Simulation summary

MnP-type platinum monogermanide (Pnma, no. 62) by revPBE+D3 → formation energy -0.50 eV per atom; vs observed: formation enthalpy = -0.47 eV per atom (by direct synthesis calorimetry)
Hf3Si2 (P4/mbm, no. 127) by DFT (PBEsol) → lattice constant a 6.984 Å, lattice constant c 3.605 Å; vs observed: a = 7, c = 3.671 Å (U3Si2 type)
TaCl4 (tantalum tetrachloride) (C2/m, no. 12) by revPBE → calculated least direct gap 1.32 eV
Cs2HfF6 (cesium hexafluorohafnate) (P-3m1, no. 164) by RPBE (remark: the highest of several in any direction) → LO phonon at Γ 485 cm⁻¹
NaBrO3 (sodium bromate) (P213, no. 198) by BLYP → lattice constant a 6.903 Å; vs observed: a = 6.72 Å (G0_1 (NaClO3 type), diffraction)
hexagonal Laves phase Os2Y by vdW-DF3-opt2 → magnetic moment 0.00 μB per atom
D022 VAl3 (I4/mmm) by r2SCAN meta-GGA → lattice constant a 3.747 Å, lattice constant c 8.254 Å; vs observed: a = 3.78, c = 8.321 Å (diffraction)
DyFeO3 orthoferrite by PBE+U → static dielectric constant 28.9; vs observed: static permittivity = 24.2 (along b, 2 K, LCR meter at 27 kHz)
Nb5Si3 (pentaniobium trisilicide) (I4/mcm, no. 140) by r2SCAN meta-GGA → volume 16.1 Å³ per atom; vs observed: volume = 16.03 Å³/atom (diffraction)
orthoferrite SmFeO3 by HSE06 hybrid DFT → lattice constant a 5.617 Å, lattice constant b 7.694 Å, lattice constant c 5.372 Å; vs observed: a = 5.591, b = 7.711, c = 5.402 Å (295 K, powder XRD, on the paper's own axes)
LiZnP (lithium zinc phosphide) (F-43m, no. 216) by LAK → formation energy -0.67 eV per atom
zinc-blende beryllium telluride by vdW-DF3-opt2 → isotropic shear modulus 40.6 GPa, isotropic Young's modulus 99.0 GPa, isotropic Poisson's ratio 0.219, elastic constant C11 98.1 GPa, elastic constant C12 39.1 GPa, elastic constant C13 39.1 GPa; vs observed: BeTe (F-43m): C11 = 89 GPa (film, Raman frequencies of folded acoustic phonons)
Mn2ZnAs2 (P-3m1) by PBE0 → calculated band gap 1.80 eV
GaCl3 (gallium trichloride) (C2/m, no. 12) by r2SCAN-L → formation energy -1.25 eV per atom; vs observed: formation enthalpy = -525 kJ/mol, or -1.36 eV/atom (298 K, thermochemical tables)
GdK3F6 (P21/c, no. 14) by DFT-LDA → volume 17.3 Å³ per atom
Co3Lu (R-3m, no. 166) by PBE+D3 → spin moment of Lu 0.15 μB, spin moment of Co 1.50 μB
1T-nickel ditelluride (P-3m1, no. 164) by r2SCANh → lattice constant a 3.861 Å, lattice constant c 5.385 Å; vs observed: a = 3.861, c = 5.297 Å (CdI2 type)
SrFe2As2 (I4/mmm) by B3LYP → calculated band gap 0.92 eV
hexagonal YAlO3 (P63/mmc) by r2SCANh → volume 11.7 Å³ per atom; vs observed: volume = 12.34 Å³/atom (diffraction)
LuAu2 (I4/mmm) by HSE06+D3 → lattice constant a 3.585 Å, lattice constant c 8.853 Å; vs observed: a = 3.623, c = 8.875 Å (MoSi2 type)
monoclinic CuF2 (P21/c) by revTPSS → formation energy -1.43 eV per atom; vs observed: formation enthalpy = -542.7 kJ/mol (298 K)
Heusler MnRu2Si by r2SCAN+D3 → volume 12.6 Å³ per atom
CeRu4P12 (Im-3) by AM05 → magnetic moment 0.00 μB per atom
B2 TiRu (Pm-3m) by r2SCAN-L → formation energy -0.78 eV per atom; vs observed: formation enthalpy = -154 kJ/mol (by calorimetry)